{"formula": "aluminum antimonide", "case": "uniaxially strained by +1.5% along [111]", "xc": "PBEsol", "Poisson's ratio (Hill)": 0.263, "polycrystalline longitudinal elastic wave velocity vl [km/s]": 4.641, "transverse sound velocity vt of the polycrystalline aggregate [km/s]": 2.632, "Debye temperature from elastic wave velocities [K]": 282.3, "experiment": "unstrained AlSb (F-43m): longitudinal speed of sound = 4.91 km/s, transverse speed of sound = 2.84 km/s, Debye temperature = 292 K; unstrained AlSb (zincblende, F-43m): Poisson's ratio = 0.33"}
{"formula": "barium nitride hydride", "sg": "R-3m", "case": "(0001) biaxial strain, ε = +1%", "xc": "PBEsol", "bulk modulus K [GPa]": 35}
{"formula": "β-mercury sulfide", "xc": "PBEsol", "calculated density [g/cm³]": 7.566, "average nearest-neighbor distance ⟨dNN⟩ [Å]": 2.550, "unit-cell edge length a [Å]": 5.889, "mean distance between the sulfur site and the 4 closest atoms [Å]": 2.550, "experiment": "density = 7.73 g/cm³ (β (black), powder), a = 5.852 Å (sphalerite, 298 K)"}
{"formula": "lithium antimonide", "sg": "Fm-3m", "case": "uniaxially strained by +0.5% along [111]", "xc": "r2SCAN", "unit-cell edge length a [Å]": 6.543, "calculated density [g/cm³]": 3.382, "average nearest-neighbor distance ⟨dNN⟩ [Å]": 2.830, "min. Li–1NN distance [Å]": 2.830, "distance from Li to its farthest first-shell neighbor [Å]": 2.842, "average lateral strain [%]": -0.002, "experiment": "unstrained Li3Sb (β, Fm-3m): density = 3.34 g/cm³ (X-ray density); unstrained Li3Sb (β, cubic, Fm-3m): a = 6.559 Å (high-temperature phase)"}
{"formula": "YRu3B2", "sg": "P6/mmm", "xc": "PBEsol", "electronic DOS in a window of about ±0.4 eV centered on the Fermi energy [states/eV per atom]": 0.679, "polycrystalline shear modulus in the Voigt-Reuss-Hill approximation [GPa]": 114.9, "VRH Young's modulus [GPa]": 297.7, "elastic constant C11 [GPa]": 382.0, "elastic constant C12 [GPa]": 192.2, "elastic constant C13 [GPa]": 151.5}
{"formula": "Ga2La", "sg": "P6/mmm", "xc": "LDA", "elastic constant C13 [GPa]": 43.51, "elastic constant C33 [GPa]": 107.0, "elastic constant C44 [GPa]": 61.45, "Poisson's ratio (Hill)": 0.205, "polycrystalline longitudinal elastic wave velocity vl [km/s]": 4.753, "transverse sound velocity vt of the polycrystalline aggregate [km/s]": 2.896}
{"formula": "Al2AsP", "sg": "P-4m2", "xc": "LDA", "E_mix (ref. AlP and AlAs, both F-43m) [meV per atom]": 6.589}
{"formula": "NbAlC2", "sg": "P-6m2", "xc": "r2SCAN", "remark": "doubtful", "phonon resistivity ρph perpendicular to c at room temperature [uOhm cm]": 61.94, "c-axis electron-phonon resistivity at room temperature [uOhm cm]": 93.52, "electron-phonon coupling strength λ": 0.338, "electronic mean free path ℓ at room temperature [nm]": 7.035}
{"formula": "PtBiSe", "sg": "P213", "xc": "PET-OMAD-S (machine-learned potential)", "remark": "without LO-TO splitting", "highest-frequency Γ mode without LO–TO splitting [1/cm]": 174}
{"formula": "AgInTe2", "sg": "I-42d", "xc": "LDA", "volume per atom [Å³ per atom]": 32, "experiment": "volume = 33.02 Å³/atom (diffraction)"}
{"formula": "B11 ZrAg", "sg": "P4/nmm", "case": "at 3 GPa", "xc": "r2SCAN", "electronic DOS in a window of about ±0.2 eV centered on the Fermi energy [states/eV per atom]": 0.527, "average vF [10⁵ m/s]": 5.173, "Drude ħω_p (rms average over x, y and z) [eV]": 4.598, "in-plane Drude plasma frequency [eV]": 4.744, "ħω_p,c [eV]": 4.290, "bulk resistivity × MFP, directional mean [10⁻¹⁶ Ω m²]": 13.04}
{"formula": "ReC2", "sg": "P6_3/mmc", "xc": "r2SCAN", "calculated density [g/cm³]": 12.03, "average nearest-neighbor distance ⟨dNN⟩ [Å]": 2.104, "unit-cell edge length a [Å]": 3.167, "c [Å]": 6.683, "mean distance between the carbon site and the 3 closest atoms [Å]": 2.106}
{"formula": "AlGaScN3", "sg": "P3m1", "case": "at the lattice parameters of ScInAlN3", "xc": "GW (G0W0@PBE)", "calculated smallest direct gap [eV]": 3.128}
{"formula": "Si4GeC3", "sg": "P-43m", "xc": "PBE", "remark": "doubtful", "electronic DOS in a window of about ±0.4 eV centered on the Fermi energy [states/eV per atom]": 0.113}
{"formula": "ε-TiH2", "sg": "I4/mmm", "xc": "PBEsol", "remark": "without LO-TO splitting", "highest-frequency Γ mode without LO–TO splitting [1/cm]": 1372}
{"formula": "ordered Cd0.25Hg0.75Se", "sg": "P-43m", "xc": "PBE", "E_mix (ref. HgSe and CdSe, both F-43m) [meV per atom]": 2.906}
{"formula": "white tin (tin)", "case": "under an applied pressure of 8 GPa", "xc": "PBEsol", "volumetric change [%]": -10.32}
{"formula": "GaInLi2Te4", "sg": "I-4", "xc": "PBEsol", "volume per atom [Å³ per atom]": 31}
{"formula": "fluorite cadmium fluoride", "case": "(001) biaxial strain, ε = +1.5%", "xc": "PBE", "strain-induced change in total energy [meV per atom]": 2.813, "mean biaxial stress (tension positive) [GPa]": 2.583}
{"formula": "half-Heusler RuZrSb", "xc": "LDA", "lowest optical-branch frequency at the BZ center (negative for an imaginary mode) [1/cm]": 165.1}
{"formula": "niobium", "case": "under an applied pressure of 10 GPa", "xc": "r2SCAN", "electronic DOS in a window of about ±0.2 eV centered on the Fermi energy [states/eV per atom]": 1.358, "average vF [10⁵ m/s]": 6.217, "Drude ħω_p (rms average over x, y and z) [eV]": 9.793, "bulk resistivity × MFP, directional mean [10⁻¹⁶ Ω m²]": 3.794, "experiment": "Nb (Im-3m) at ambient pressure: plasma energy = 7.21 eV (from infrared Drude fit, optical), product of resistivity and mean free path = 3.7 10⁻¹⁶ Ω m² (the empirical constant of Goodman and Kuhn)"}
{"formula": "TaSi2C3", "sg": "P3m1", "xc": "PET-OMat-S (machine-learned potential)", "formation enthalpy [eV per atom]": 0.0}
{"formula": "NaCl-type calcium telluride", "case": "(111) biaxial strain, ε = -3%", "xc": "PBEsol", "polycrystalline shear modulus in the Voigt-Reuss-Hill approximation [GPa]": 27.54, "VRH Young's modulus [GPa]": 69.06, "strain-induced change in total energy [meV per atom]": 12.95, "mean biaxial stress (tension positive) [GPa]": -2.281, "Poisson's ratio (Hill)": 0.254}
{"formula": "ordered In0.5Al0.5N", "sg": "R-3m", "case": "under biaxial strain of +2% in the (0001) plane, other dimensions fixed", "xc": "PBE", "strain-induced change in total energy [meV per atom]": 12.92, "mean biaxial stress (tension positive) [GPa]": 9.100}